Simulation summary

Calculations on ZnSe (space group P63mc) (on the lattice of ZnS) with HSE03 yield a calculated smallest direct gap of 3.087 eV. In experiments on unstrained ZnSe (wurtzite, P63mc), the band gap is 2.8 eV (0 K, direct). Calculations on Ga5AlP6 (gallium aluminum phosphide) (space group Cm, No. 8) (+2% biaxial (001) strain at constant perpendicular cell length) with GLLB-SC yield a hole eff. mass (directional harmonic avg.) of 0.263 m0. Calculations on MoCo intermetallic (space group P4/mmm, No. 123) with r2SCAN yield an enthalpy of formation of 0.15 eV atom⁻¹. With PBE, we obtain for WC-type tantalum nitride (under biaxial strain of -0.5% in the (0001) plane) an average volume per atom of 10.8 Å³/atom. Measurements on unstrained TaN (P-6m2) find a volume of 10.78 Å³/atom (diffraction). Calculations on cubic perovskite barium stannate (fixed PbSnO3 cell) with GW (G0W0 from PBE) yield a calculated E_g of 2.10 eV. Experimentally, unstrained BaSnO3 (perovskite, Pm-3m) has a band gap of 3.1 eV. With MACE-MPA-0 (machine-learned potential), we obtain for HfWCN (space group R3m, No. 160) an average volume per atom of 11.1 Å³/atom. Calculations on LaBiAl2O6 (lanthanum bismuth aluminum oxide) (space group I-42m, No. 121) with MACE-MPA-0 (machine-learned potential) yield an enthalpy of formation of -2.83 eV atom⁻¹. Calculations on HgPtF6 (mercury platinum fluoride) (space group R-3m, No. 166) with PBEsol (remark: without LO-TO splitting) yield a maximum zone-center phonon frequency (no LO-TO splitting) of 592 cm⁻¹.